Simulation summary

Calculations on ScGaAl₂N₄ (Pm) (-1.6% biaxial strain in the (001) plane) with mBJ yield a mean electron mass of 0.38 electron masses.
Calculations on TaMnGa2 (Cmmm) with PBE yield a density of states within about 0.2 eV of the Fermi level of 0.553 states/eV per atom, a spin polarisation near the Fermi level of 8.47 % and a largest spin moment on one atom of 2.584 μB.
With PBEsol, we obtain for GdPtHgCd (F-43m) a calculated band gap of 0.0 eV.
With PET-MAD-S 1.6 (machine-learned potential), we obtain for Zr₂AlN MAX phase a volume of 16 Å³ per atom.
Calculations on RuNiAl₂ (P4/mmm) with PW91 yield a density of states within about 0.2 eV of the Fermi level of 0.365 states/eV per atom, a mean Fermi velocity of 5.187 10⁵ m/s, a shear modulus (Hill average) of 104.2 GPa, a Young's modulus (Hill average) of 263.1 GPa, an elastic constant C11 of 292.9 GPa and an elastic constant C12 of 132.8 GPa.
Calculations on GeHfO3 (Amm2) with MACE-MPA-0 (machine-learned potential) yield a volume of 14 Å³ per atom.
Calculations on Ta3AlC2 (P63/mmc) (-2.25% biaxial strain in the (0001) plane) with PBE yield a lattice constant a of 3.031 Å, a lattice constant c of 19.56 Å, a density of 12.67 g/cm³, a mean distance to the nearest neighbour of 2.294 Å, a shortest distance from Ta to its first shell of neighbours of 2.175 Å and a longest distance from Ta to its first shell of neighbours of 2.201 Å. Experiment gives unstrained Ta3AlC2 (P63/mmc) a = 3.1, c = 19.2 Å (293 K, diffraction) and a density of 12.2 g/cm³ (theoretical density from lattice parameters).
With rSCAN, we obtain for GeZnO₂ (P4/nmm) a calculated band gap of 0.0 eV.
With PBEsol, we obtain for Ga3AlO6 (Cm) (+3.6% uniaxial strain along [100]) a mean electron mass of 0.27 electron masses.
Calculations on wurtzite CdO with rev-vdW-DF2 yield an elastic constant C44 of 16.41 GPa, a Poisson's ratio (Hill average) of 0.424, a longitudinal speed of sound in a polycrystal of 4.298 km/s, a transverse speed of sound in a polycrystal of 1.562 km/s and an elastic Debye temperature of 206.7 K. Measurements on CdO (NaCl structure, Fm-3m) find a Debye temperature of 255 K (diffraction, divalent-ion scattering factors, X-ray Debye-Waller factors).
With PBE, we obtain for Ti8BiO7 (Cmmm) (+2.4% biaxial strain in the (001) plane) a longest distance from Ti to its first shell of neighbours of 2.098 Å and a strain normal to the (001) plane of -1.581 %.
Calculations on Cs₂SnClI₅ (I4mm) (at 2 GPa) with r2SCAN+D3(BJ) yield a calculated smallest direct gap of 0.193 eV.